Computed values

CHGNet 0.3.0 (machine-learned potential) gives β-Si3N4 (space group P63/m) (-1% uniaxial strain along [1-100]) (remark: without LO-TO splitting) a highest phonon wavenumber at q = 0 (without LO–TO splitting) of 945 cm-1. Experimentally, unstrained Si3N4 (P63/m) has a highest zone-centre phonon of 1047 cm⁻¹ (Raman).
DFT-PBEsol gives orthorhombic CoCu3 (space group Pmm2, no. 25) a lowest q = 0 optical phonon frequency ν_opt (minus sign if imaginary) of 107.2 cm-1.
HSE06@PBE gives trigonal GeSi5C6 (space group P3m1, no. 156) a calculated E_g^dir of 4.154 eV.
rVV10 predicts that Ge3Si (space group P-4m2) (-3% biaxial strain in the (100) plane, other dimensions held) has a strain energy per atom of 23.45 meV/atom and a mean in-plane stress σ_∥ (positive = tensile) of -5.733 GPa.